DFT results

T′-La2CuO4 (No. 139), (100) in-plane biaxial strain of +0.8% by PBEsol -> volume 14 Å³/atom; vs expt.: unstrained La2CuO4 (Cmce): volume 13.58 Å³/atom (diffraction)
hcp Sn (No. 194) by PBEsol -> density 7.554 g/cm³, mean distance to the nearest neighbour 3.294 Å, lattice constant a 3.366 Å, lattice constant c 5.320 Å, shortest distance from Sn to another atom 3.294 Å; vs expt.: Sn (β, white, I41/amd): density 7298 kg/m³ (298 K)
MgLaNO (No. 29) by LDA -> theoretical smallest direct gap 1.497 eV
CuPS3 (No. 136) by r2SCAN -> mean electron mass 2.05 m_e
HfZrMoS6 (No. 163) by rev-vdW-DF2 (remark: doubtful: the cells may be in different spin or electronic states, so their differences needn't come from the stated change) -> density of states within about 0.4 eV of the Fermi level 0.496 states/eV per atom, energy relative to the P312 order -3.954 meV/atom
Zr3AlN (No. 63) by LDA -> volume 17 Å³/atom
CuCd2InS4 (No. 8) by LDA -> theoretical band gap 0.0 eV
Mg2GeO4 (No. 122), (001) in-plane biaxial strain of +1.5% by HSE06 -> lattice constant a 7.210 Å, lattice constant c 6.619 Å, density 3.575 g/cm³, mean distance to the nearest neighbour 1.820 Å, shortest distance from Ge to its first shell of neighbours 1.758 Å, longest distance from Ge to its first shell of neighbours 1.758 Å; vs expt.: unstrained Mg2GeO4 (olivine, Pnma): density 4.04 g/cm³